Computed values

In experiments on PdSn2 (I41/acd), the volume is 21.37 Å³/atom (diffraction). According to B3LYP, PdSn2 (space group I41/acd) has a volume of 23.1 Å³/atom. According to PBE, EuWO4 (space group I41/a) has a volume of 14.6 Å³/atom. According to r2SCAN+D3, Cr₂Se₄Zn (space group Fd-3m) (remark: D3 may have made this false) has a volume of 20.5 Å³/atom. When Na3WO4Cl (P4/nmm) is measured, the volume is 16.83 Å³/atom (293 K, diffraction). According to r2SCAN, Na3WO4Cl (space group P4/nmm) has a volume of 16.4 Å³/atom. In the lab, TiPtSn (F-43m) shows a volume of 19.48 Å³/atom (diffraction). At the HSE06 level, half-Heusler TiPtSn (space group F-43m) shows a volume of 19.5 Å³/atom. According to PBE+D3, La₃Ni (space group Pnma) has a volume of 28.5 Å³/atom. In the lab, Bi2Cl8Hg3S2 (C2/m) shows a volume of 26.40 Å³/atom (293 K, diffraction). According to HSE06, Bi₂Cl₈Hg₃S₂ (space group C2/m) has a volume of 28.0 Å³/atom. Experiment gives O3PbSr (Pnma) a volume of 14.54 Å³/atom (diffraction). At the r2SCAN0 level, orthorhombic O₃PbSr (space group Pnma) shows a volume of 14.3 Å³/atom. Experimentally, NbNi3 (Pmmn) has a volume of 12.44 Å³/atom (diffraction). At the rev-vdW-DF2 level, D0a NbNi₃ shows a volume of 12.2 Å³/atom. Experiment gives BaGa2O8Si2 (C2/c) a volume of 14.66 Å³/atom (diffraction). According to r2SCAN, BaGa₂O₈Si₂ (space group C2/c) has a volume of 14.8 Å³/atom. In the lab, Bi2O6W (Pca21) shows a volume of 13.53 Å³/atom (296 K, diffraction). At the r2SCAN+rVV10 level, russellite Bi₂O₆W shows a volume of 13.4 Å³/atom. As measured, NiP2 (C2/c) has a volume of 14.59 Å³/atom (diffraction). At the revPBE+D3 level, monoclinic NiP2 (space group C2/c) (remark: D3 may have made this false) shows a volume of 13.7 Å³/atom.